* 1T-SnSe2 (P-3m1): SevenNet-0+D3(BJ) (machine-learned potential) mean atomic volume 24.9 Å³ per atom; vs experimental value: volume = 25.74 Å³/atom (diffraction)
* body-centered cubic Mo: DFT (PBEsol) DOS near E_F (about ±0.2 eV) 0.622 states/eV per atom, mean Fermi speed 8.043 10⁵ m/s, Voigt–Reuss–Hill shear modulus 128.7 GPa, Young's modulus (Voigt–Reuss–Hill average) 334.8 GPa, C11 497.2 GPa, C12 171.3 GPa; vs experimental value: shear modulus = 125.1 GPa (ultrasonic interferometry), Young's modulus = 317 GPa (bcc, 294 K), C11 = 440.8 GPa (bcc, single crystal, 298 K), C12 = 167.6 GPa (single crystal, 300 K, adiabatic)
* RbTe2Se6 (R-3m), under 1 GPa pressure: rev-vdW-DF2 DOS near E_F (about ±0.4 eV) 0.611 states/eV per atom
* GeBi3SbSe7 (P3m1): rVV10 D_calc 6.669 g/cc, average distance from each atom to its closest neighbor 2.911 Å, lattice constant a 4.181 Å, length of lattice vector c 22.60 Å, mean distance between the Se site and its first-shell neighbors 2.982 Å
* TiSi3O8 (P-4): MACE-MPA-0 (machine-learned potential) mean atomic volume 17.3 Å³ per atom
* Y2RhZn (P4/mmm), +3% biaxial strain in the (001) plane, other dimensions held: r2SCAN meta-GGA DOS near E_F (about ±0.2 eV) 0.703 states/eV per atom
* sellaite (MgF2), ε_biax = -1.5% in the (001) plane: DFT (PBE) (remark: without LO-TO splitting) ω_max(Γ) 513 cm^-1; vs experimental value: unstrained MgF2 (rutile, P42/mnm): highest zone-centre phonon = 511.2 cm⁻¹ (single crystal, 300 K, Raman spectroscopy)
* ZrSiGe2 (P3m1): DFT-LDA calculated E_gap 0.00 eV
* AlBNAs (R3m), (10-10) in-plane biaxial strain of -2.25%, no out-of-plane cell relaxation: PET-OMat-S (machine-learned potential) (remark: without LO-TO splitting) ω_max(Γ) 862 cm^-1
* Al4PAs3 (Pmm2), (001) in-plane biaxial strain of +3%, no out-of-plane cell relaxation: DFT (PBEsol) (remark: without LO-TO splitting) ω_max(Γ) 382 cm^-1
* GaAl2AsSb2 (Imm2): PET-OMAD-S+D3(BJ) (machine-learned potential) enthalpy of formation -0.11 eV/atom
* LiNbO3 (Amm2): DFT (PBE) calculated E_gap 2.70 eV; vs experimental value: LiNbO3 (ferroelectric, R3c): optical gap = 3.78 eV (direct, optical absorption)
* Be2C (Fm-3m), ε_biax = +2.4% in the (110) plane: r2SCAN meta-GGA calculated minimum direct band gap 4.013 eV
* AuAlAsBr (R3m): SevenNet-0 (machine-learned potential) enthalpy of formation -0.35 eV/atom
* MgS3 (P-42_1m): WC calculated minimum direct band gap 1.437 eV
* In3AlPSb3 (Pmm2), constrained to the In3AlAsSb3 lattice: DFT (PBE) average distance from each atom to its closest neighbor 2.743 Å, ⟨d⟩ from the P site to its 4 NNs 2.677 Å